First-principles data

[the RPA on the bulk modulus (on r²SCAN's orbitals)] ilmenite-type magnesium titanate: RPA bulk modulus = 177 GPa; vs experiment: bulk modulus = 161 GPa (single crystal, high-pressure single-crystal X-ray diffraction)
[the RPA on the bulk modulus (on r²SCAN's orbitals)] NiCuAl [Cmcm]: RPA bulk modulus = 145 GPa
[the RPA on the bulk modulus (on r²SCAN's orbitals)] In7Pt2Ca [I4/mmm, No. 139]: RPA bulk modulus = 74.6 GPa
[the RPA on the bulk modulus (on r²SCAN's orbitals)] cubic perovskite potassium trichlorostannate: RPA bulk modulus = 27.4 GPa
[the RPA on the bulk modulus (on r²SCAN's orbitals)] Cd2SrAs2 [P-3m1, No. 164]: RPA bulk modulus = 56.9 GPa
[the RPA on the bulk modulus (on r²SCAN's orbitals)] AlInSr [Pnma, No. 62]: RPA bulk modulus = 45.6 GPa
[the RPA on the bulk modulus (on r²SCAN's orbitals)] TaZr3C4 [Pm-3m, No. 221]: RPA bulk modulus = 256 GPa
[the RPA on the bulk modulus (on r²SCAN's orbitals)] HfSbTe [Immm]: RPA bulk modulus = 86.3 GPa
[the RPA on the bulk modulus (on r²SCAN's orbitals)] Hf4AlN3 [P63/mmc, No. 194]: RPA bulk modulus = 207 GPa
[the RPA on the bulk modulus (on r²SCAN's orbitals)] Ta2SeS2 [P21/m]: RPA bulk modulus = 97.7 GPa
[the RPA on the bulk modulus (on r²SCAN's orbitals)] Cd2HgMgSe4 [I-42m, No. 121]: RPA bulk modulus = 53.4 GPa
[the RPA on the bulk modulus (on r²SCAN's orbitals)] NiLaSi [I41md, No. 109]: RPA bulk modulus = 101 GPa
[the RPA on the bulk modulus (on r²SCAN's orbitals)] WTi3C4 [R-3m, No. 166]: RPA bulk modulus = 289 GPa
[the RPA on the bulk modulus (on PBEsol's orbitals)] Na4BaSb2 [R-3m]: RPA bulk modulus = 25.5 GPa
[the RPA on the bulk modulus (on r²SCAN's orbitals)] Al3NiHf2 [R-3m, No. 166]: RPA bulk modulus = 136.6 GPa
[the RPA on the bulk modulus (on r²SCAN's orbitals)] ditantalum nitride [P-31m, No. 162]: RPA bulk modulus = 300 GPa; vs experiment: Ta2N (phase not stated): bulk modulus = 360 GPa